In the lab, Tl3FeCl5 (I4/mcm) shows a volume of 28.89 Å³/atom (diffraction).
Task: estimate the DFT (PBE) result for Tl3FeCl5 (#140).
Answer: volume 30.3 Å³/atom

Q: What does r²SCAN+rVV10 give for Tl2MnO4 (#164)?
A: The volume is 15.8 Å³/atom.